Simulation summary

r2SCAN run on RuO2 [Pa-3] finished: volume = 9 A^3/atom; vs experiment: RuO2 (P42/mnm): volume 10.46 Å³/atom (diffraction)
r2SCAN run on Ca2LuY2Co5C5 [No. 47] finished: volume = 15 A^3/atom
r²SCAN+D4 run on Bi2ZnTiO6 [No. 146] finished: volume = 13 A^3/atom
r²SCANh run on Li2BeTc4N8 [No. 166] finished: volume = 9 A^3/atom
r²SCAN+rVV10 run on Sc2SnS4 [No. 12] finished: volume = 23 A^3/atom
r²SCAN+rVV10 run on Mn2InTiTe5 [No. 6] finished: volume = 30 A^3/atom
r2SCAN run on BaLaSn2N3 [No. 12] finished: volume = 21 A^3/atom
r2SCAN run on Mo2FeRu2Si [P-6m2] finished: volume = 14 A^3/atom